{"compound": "Ru5Pt3", "space_group": "P-6m2", "system": "Au-on-Pt substitution (AuPt) (next to 9 Pt and 3 Ru), 8.33% Au doping", "method": "DFT (r2SCAN)", "near-Fermi-level density of states (DOS, window half-width ≈ 0.4 eV) [states/eV per atom]": 0.971}
{"compound": "TaSiC2(11-20)", "space_group": "P3m1", "system": "8.0 Å thick", "method": "DFT-PBE", "near-Fermi-level density of states (DOS, window half-width ≈ 0.2 eV) [states/eV per atom]": 0.251}
{"compound": "TaSeS", "space_group": "R3m", "system": "freestanding sheet, 3 layers thick", "method": "PBE+D3(BJ)", "⟨dNN⟩ [Å]": 2.511, "out-of-plane distance between the outermost atoms [Å]": 15.30, "average interlayer spacing [Å]": 6.035}
{"compound": "CoFe", "space_group": "Imma", "method": "DFT-PBEsol", "V/N [Å³ per atom]": 10.9, "experimental value": "CoFe (Pm-3m): volume = 11.66 Å³/atom (diffraction)"}
{"compound": "KNi2Se2(101)", "space_group": "I4/mmm", "system": "3.7 Å thick", "method": "DFT (r2SCAN)", "workfunction [eV]": 4.39}
{"compound": "BaZrO3", "space_group": "I4/mcm", "system": "Cl substituting for O (site 1 of 2), 8.33% Cl", "method": "DFT-PBE", "unit cell dimension a [Å]": 5.993, "c-axis length [Å]": 8.940, "average distance from the dopant site to its 2 nearest neighbors [Å]": 2.475, "change in cell volume per atom [%]": 5.587}
{"compound": "Hf2TiCN2", "space_group": "I4mm", "system": "Sn-on-Ti substitution (SnTi), 1 in every 5 substituted", "method": "DFT-PBEsol", "unit cell dimension a [Å]": 3.180, "c-axis length [Å]": 13.39, "average distance from the dopant site to its 6 nearest neighbors [Å]": 2.254, "change in cell volume per atom [%]": 1.897}
{"compound": "HfGeSi4N8", "space_group": "R3m", "method": "B3LYP", "remark": "doubtful: it includes the strain energy of another functional's geometry", "formation energy referenced to the R3m phases of GeSi2N4 and HfSi2N4 [meV atom⁻¹]": 35.91}
{"compound": "gamma-GaSe", "space_group": "R3m", "method": "PBE+D3(BJ)", "V/N [Å³ per atom]": 24.5, "experimental value": "GaSe (P63/mmc): volume = 24.24 Å³/atom (diffraction)"}
{"compound": "Ge3Si3N8", "space_group": "P31c", "method": "DFT-PBE", "second-order elastic constant C13 [GPa]": 106.0, "second-order elastic constant C33 [GPa]": 374.4, "second-order elastic constant C44 [GPa]": 106.8}
{"compound": "SnGeTe2", "space_group": "Pmn21", "system": "Bi-on-Sn substitution (BiSn), 12.5% Bi doping", "method": "rev-vdW-DF2", "near-Fermi-level density of states (DOS, window half-width ≈ 0.4 eV) [states/eV per atom]": 0.137}
{"compound": "CdSnMoO6(11-20)", "space_group": "P312", "system": "5.3 Å thick", "method": "DFT-PBE", "calculated energy gap [eV]": 2.44}
{"compound": "Cu3SbSe4", "space_group": "I-42m", "system": "neutral Cu-on-Sb antisite, 32-atom cell", "method": "DFT-PBEsol", "near-Fermi-level density of states (DOS, window half-width ≈ 0.4 eV) [states/eV per atom]": 0.500}
{"compound": "CuGaS2", "space_group": "Pmn21", "system": "Ge-on-Ga substitution (GeGa), 25% Ge doping", "method": "DFT-PBEsol", "remark": "doubtful", "near-Fermi-level density of states (DOS, window half-width ≈ 0.4 eV) [states/eV per atom]": 0.209}
{"compound": "YAuSn", "system": "(10-10) film, about 8 Å thick, with Ge for the outermost Sn", "method": "DFT-PBE", "calculated energy gap [eV]": 0.00}
{"compound": "HfZrTiN3", "space_group": "P3m1", "system": "V substituting for Hf, 1 in 4", "method": "DFT (r2SCAN)", "near-Fermi-level density of states (DOS, window half-width ≈ 0.4 eV) [states/eV per atom]": 0.387}
{"compound": "TaNbP4", "space_group": "Cm", "system": "(010) surface, 8.1 Å film", "method": "revTPSS", "calculated energy gap [eV]": 0.00}
{"compound": "Ga3Al3Sb5P", "space_group": "Cm", "method": "PET-OMAD-S (machine-learned potential)", "heat of formation [eV/atom]": -0.15}
{"compound": "PtAuSn8", "system": "(010) surface slab, thickness ≈ 12 Å, indices referred to the ordered cell, Ge substituted for the outermost Sn", "method": "DFT-PBE", "remark": "doubtful", "near-Fermi-level density of states (DOS, window half-width ≈ 0.2 eV) [states/eV per atom]": 0.345}
{"compound": "W2C", "space_group": "P-31m", "system": "neutral W interstitial, 27-atom cell, C-rich", "method": "DFT (r2SCAN)", "E_form [eV]": 6.85}
{"compound": "argutite (GeO2)", "system": "(100) surface plane, 13.3 Å thick", "method": "revPBE+D3(BJ)", "ionization potential (IP) [eV]": 8.23}
{"compound": "Si5CGe4", "space_group": "I-4m2", "method": "GFN1-xTB (tight binding)", "near-Fermi-level density of states (DOS, window half-width ≈ 0.4 eV) [states/eV per atom]": 0.060, "polycrystalline shear modulus in the Voigt-Reuss-Hill approximation [GPa]": 45.94, "polycrystalline Young's modulus (Hill) [GPa]": 118.7, "second-order elastic constant C11 [GPa]": 169.6, "second-order elastic constant C12 [GPa]": 48.15, "second-order elastic constant C13 [GPa]": 69.81}
{"compound": "BiSbSTe2", "system": "freestanding sheet", "method": "DFT-PBEsol", "ionization potential (IP) [eV]": 5.15}
{"compound": "Sn2CGe", "space_group": "R3m", "method": "MACE-MPA-0 (machine-learned potential)", "polycrystalline shear modulus in the Voigt-Reuss-Hill approximation [GPa]": 24.99, "polycrystalline Young's modulus (Hill) [GPa]": 67.33, "second-order elastic constant C11 [GPa]": 105.8, "second-order elastic constant C12 [GPa]": 52.72, "second-order elastic constant C13 [GPa]": 56.73, "second-order elastic constant C33 [GPa]": 118.6}
{"compound": "hP12-WB2", "system": "O-on-B substitution (OB) (site 3 of 3), 12.5% O doping", "method": "WC", "near-Fermi-level density of states (DOS, window half-width ≈ 0.4 eV) [states/eV per atom]": 0.342}
{"compound": "B1 CaSe(001)", "system": "5.9 Å thick", "method": "HSE06@PBE", "ionization potential (IP) [eV]": 5.49}
{"compound": "TiSiO4", "space_group": "Cmmm", "system": "(010) surface, 12.5 Å film", "method": "DFT-PBE", "remark": "doubtful: it includes the strain energy of another functional's geometry", "surface energy γ [J/m^2]": 0.79}
{"compound": "Ti2CSi(100)", "space_group": "Pmn21", "system": "4.5 Å thick", "method": "DFT-PBEsol", "workfunction [eV]": 3.66}
{"compound": "half-Heusler TiNiSn(110)", "space_group": "F-43m", "system": "6.2 Å thick", "method": "DFT-PBEsol", "workfunction [eV]": 4.43}
{"compound": "O3-NaCoO2(11-20)", "space_group": "R-3m", "system": "7.2 Å thick", "method": "r2SCAN+rVV10", "surface energy γ [J/m^2]": 2.30}
{"compound": "ilmenite NaNbO3", "method": "MACE-MPA-0+D3(BJ) (machine-learned potential)", "V/N [Å³ per atom]": 13.0, "experimental value": "volume = 12.83 Å³/atom (diffraction)"}
{"compound": "RuAl2(100)", "space_group": "I4/mmm", "system": "6.3 Å thick", "method": "DFT-PBEsol", "workfunction [eV]": 4.36}